Computed values

Formula & Space group & System & Functional & Remark & Result & measured \\
\hline
Hf$_2$TiSSe$_5$ & P3m1, trigonal & (0001)-plane biaxial strain: +1% & r2SCAN+D3(BJ) & - & mean atomic volume 24 Å3/atom & - \\
BeHg$_3$S$_4$ & P$\bar{4}$3m, cubic & - & DFT-LDA & - & effective mass of electrons 0.07 m0 & - \\
Sn$_2$Mg$_3$S$_4$Se & R3m, rhombohedral & - & GGA-PBEsol & - & directional harmonic mean hole mass ⟨1/m$_h$*⟩⁻¹ 1.647 m0 & - \\
Cd$_2$Ta$_3$O$_8$ & C2/m, monoclinic & - & r²SCAN & - & crystallographic density D$_x$ 8.575 g/cm³; mean nearest-neighbour distance 2.039 Å; lattice constant a 11.75 Å; lattice constant b 6.042 Å; unit-cell edge length c 5.266 Å; angle between the a and c axes of the conventional cell 111.9 ° & - \\
Hf$_5$Ni$_4$Ge & P4/mmm, tetragonal & - & PET-OMat-S (machine-learned potential) & - & bulk modulus B$_0$ 135 GPa & - \\
Ga$_2$Al$_2$NP$_3$ & P3m1, trigonal & - & RPA@r2SCAN & - & ΔH$_f$ -0.6 eV per atom & - \\
ReSTe & F-43m & - & HSE & - & theoretical E$_g$ 0.6 eV & - \\
V$_2$MoO$_8$ & C2/m, monoclinic & - & HSE & - & mean atomic volume 12 Å3/atom & V2MoO8 (Cmm2): volume = 13.18 Å³/atom (diffraction) \\
HgGaTe$_2$ & I4/mcm, tetragonal & - & vdW-DF-cx & - & density of states N(E) averaged over approximately E$_F$ ± 0.2 eV 0.412 states/eV per atom & - \\
beryllium oxide & P4$_2$/mnm, tetragonal & (001)-plane biaxial strain: -1% & Tersoff (force field) & - & mean atomic volume 8 Å3/atom & unstrained BeO (P42/mnm): volume = 6.97 Å³/atom (diffraction) \\
TiGeO$_4$ & I4$_1$/amd, tetragonal & lattice parameters set to ZrGeO$_4$ values & GGA-PBEsol & - & mean nearest-neighbour distance 1.843 Å; ⟨d⟩ from the Ti site to its 8 NNs 2.181 Å & - \\
C7H7NO2Se4 & P21/c & on the lattice of C7H7NO2S4 & r2SCAN+D3(BJ) & - & directional harmonic mean hole mass ⟨1/m$_h$*⟩⁻¹ 2.543 m0 & - \\
PuGe & Pnma, orthorhombic & (100)-plane biaxial strain: +1% & PET-OMat-S (machine-learned potential) & doubtful: it relaxed to a cell whose proportions differ from the given one's by over 8% & mean atomic volume 23 Å3/atom & - \\
L10 NiPt & - & +4.5% shear, axes [001] and [100] & GGA-PBEsol & - & density of states N(E) averaged over approximately E$_F$ ± 0.2 eV 1.607 states/eV per atom; average electron speed at the Fermi level 3.040 10⁵ m/s; degree of spin polarisation around E$_F$ -35.96 %; maximum local spin moment 0.617 μB; E$_{strain}$ 11.22 meV per atom; shear stress 6.099 GPa & unstrained Ni0.5Pt0.5 (alloy, Fm-3m): ordered moment = 0.28 μB (for Ni, magnetic diffuse neutron scattering) \\
Ru$_6$CoCu & Pm$\bar{3}$, cubic & - & GGA-PBEsol & doubtful: two programs disagree under PBEsol & 589 nm extinction coefficient 4.640 & - \\
AgAlSiSe4 & I-4 & - & GGA-PBEsol & - & Debye temperature (elastic) 240.4 K & - \\